1. Ba₃In₂O₆ (I4/mmm, no. 139): hybrid DFT (HSE06) computed Eg 2.14 eV [lab value: band gap 2.8 eV (tetragonal, powder)]
2. CsNaY₃(O₂)F₉ (Ama2, no. 40): r²SCAN+rVV10 computed Eg 4.79 eV
3. Be₃SiAs₂Se₂ (Pmc2₁, no. 26): hybrid DFT (HSE06) computed Eg 2.02 eV
4. RhSi₂ (Fm3̄m, no. 225): DFT (PBEsol) computed Eg 0.00 eV
5. ScInS₂ (R3̄m, no. 166): hybrid DFT (HSE06) computed Eg 0.79 eV
6. 2H-MoSe₂: DD-r²SCANH with spin-orbit coupling computed Eg 1.34 eV [lab value: band gap 1.1 eV (indirect)]
7. SrTi(BO₃)₂ (R3̄, no. 148): an optimally tuned hybrid with spin-orbit coupling computed Eg 5.97 eV
8. PtSe (P4₂/mmc, no. 131): r²SCAN+D4 computed Eg 0.21 eV
9. Cr₄Ti₅GeO₁₈ (P1̄, no. 2): HSEsol computed Eg 3.34 eV
10. ZrMo₂O₈ (P3̄m1, no. 164): hybrid DFT (HSE06) computed Eg 4.62 eV
11. Zn2InPN4 (Pmn21): DFT (r2SCAN) computed Eg 1.85 eV
12. La₂MgPd (Fm3̄m, no. 225): DFT (r2SCAN) computed Eg 0.00 eV